DFT results

At the vdW-DF level, a neutral Na vacancy in cubic sodium hexafluorobismuthate [Fm$\bar{3}$m] (supercell size: 32 atoms) shows a computed largest gap near E$_F$ of 2.731 eV and a computed HOMO-LUMO gap of 0.000 eV. According to HSEsol, Cs2CuNbSe4 [Fddd] has a computed largest gap near E$_F$ of 2.530 eV and a computed HOMO-LUMO gap of 2.530 eV. At the HSE06@PBE level, a neutral O vacancy in MgIr2O4 [Fd-3m] (28-atom cell) shows a computed largest gap near E$_F$ of 2.038 eV and a computed HOMO-LUMO gap of 2.038 eV. According to HSE06, a neutral Be-on-Ge antisite defect in tetragonal Li$_2$Be$_2$GeS [P4mm] (supercell size: 24 atoms) has a computed largest gap near E$_F$ of 0.506 eV, a computed HOMO-LUMO gap of 0.000 eV, a total spin moment m$_s$ of the cell of 0.000 μB and a largest local spin magnetic moment μ$_{spin}$ of 0.000 μB. At the WC level, triclinic GaAlAs$_2$ [P1] shows a computed largest gap near E$_F$ of 1.078 eV and a computed HOMO-LUMO gap of 1.078 eV. According to r2SCAN+rVV10, a neutral In vacancy (site 1 of 4) in In2TeSe [Pmn21] (32-atom cell) has a computed largest gap near E$_F$ of 0.735 eV and a computed HOMO-LUMO gap of 0.000 eV. According to revPBE, substitutional B on the Ga site in trigonal GaAl$_3$N$_4$ [P3m1] (substituted fraction x = 1/4) has a computed largest gap near E$_F$ of 3.414 eV and a computed HOMO-LUMO gap of 3.414 eV. In experiments on Al0.75Ga0.25N (alloy, wurtzite, P63mc), the band gap is 5.25 eV (film, 300 K, deep-UV photoluminescence). According to PBE+U, substitutional P on the O site (next to 1 Fe and 3 La) in rhombohedral La$_3$FeO$_6$ [R3] (substituted fraction x = 1/18) has a computed largest gap near E$_F$ of 0.537 eV and a computed HOMO-LUMO gap of 0.537 eV. According to r2SCAN0, substitutional S on the Cl site in cubic cesium hexachloroplatinate [Fm$\bar{3}$m] (substituted fraction x = 1/24) (remark: doubtful) has a computed largest gap near E$_F$ of 3.096 eV. As measured, undoped Cs2PtCl6 (Fm-3m) has an optical gap of 2.16 eV (powder). At the HSE03 level, a neutral Ge vacancy (site 2 of 2) in monoclinic Ge$_2$SiN$_4$ [Cc] (supercell size: 28 atoms) shows a computed largest gap near E$_F$ of 1.434 eV, a computed HOMO-LUMO gap of 1.143 eV, a total spin moment m$_s$ of the cell of 4 μB and a largest local spin magnetic moment μ$_{spin}$ of 0.584 μB. At the HSE06 level, monoclinic LiSbSe$_2$ [P2$_1$/m] shows a computed largest gap near E$_F$ of 0.326 eV and a computed HOMO-LUMO gap of 0.326 eV. According to PW91, substitutional N on the O site in hexagonal KSrCO$_3$F [P$\bar{6}$m2] (substituted fraction x = 1/18) has a computed largest gap near E$_F$ of 2.993 eV and a computed HOMO-LUMO gap of 1.302 eV. In experiments on undoped KSrCO3F (P-6m2), the optical gap is 6.36 eV (single crystal, UV transmission cut-off wavelength). At the HSE06 level, substitutional Sb on the Se site (3-fold site) in a sheet of bismuth selenide (8.33% Sb-doped) shows a computed largest gap near E$_F$ of 0.954 eV, a computed HOMO-LUMO gap of 0.000 eV, a total spin moment m$_s$ of the cell of 1 μB and a largest local spin magnetic moment μ$_{spin}$ of 0.153 μB. According to HSE06@PBE, a neutral Sn vacancy in PbAl2SnO6 [R3] (40-atom cell) has a computed largest gap near E$_F$ of 1.035 eV and a computed HOMO-LUMO gap of 0.860 eV. According to PBE0, a neutral Si-on-Ge antisite defect (site 4 of 7) in trigonal SnGe$_7$Si$_4$ [P3m1] (supercell size: 48 atoms) has a computed largest gap near E$_F$ of 0.895 eV and a computed HOMO-LUMO gap of 0.895 eV. At the HSE06@PBE level, substitutional C on the Ge site (next to 4 Si) in tetragonal SnSi$_2$Ge$_3$ [I$\bar{4}$m2] (6.67% C-doped) shows a computed largest gap near E$_F$ of 0.752 eV and a computed HOMO-LUMO gap of 0.752 eV.